Simulation summary

Te, (0001)-cut slab, slab thickness of about 8 Å / GGA-PBEsol / work function: 4.91 eV
ordered Mo0.75W0.25Si2 in Immm, (010) face, d_slab = 11.8 Å / GGA-PBE / work function: 4.46 eV
TiHf2CN2 in P-3m1, (10-10) face, d_slab = 11.0 Å / GGA-PBEsol / work function: 3.73 eV
Sn2PdAu, (11-20)-cut slab, ~8 Å thick, outermost Sn replaced by Pb / GGA-PBEsol / work function: 4.19 eV
Ge4P2BrCl, carbon substituting for phosphorus (CP) (site 1 of 2) in a sheet, x_C = 12.5% / GGA-PBEsol (remark: doubtful) / work function: 5.26 eV
MoWS2Te2 in Cm, two-dimensional crystal, layer count 2 / vdW-DF-C09 (remark: doubtful) / work function: 5.76 eV
ordered ZrSi0.5Ge0.5 in Pmn21, (100) face, d_slab = 5.7 Å / GGA-PBEsol / work function: 3.79 eV
IrTe2 in C2/m, (010) face, d_slab = 8.0 Å / RPBE / work function: 4.67 eV [expt.: IrTe2 (P-3m1): work function 5.3 eV (single crystal, (001) face, 298 K, photoemission secondary-electron edge)]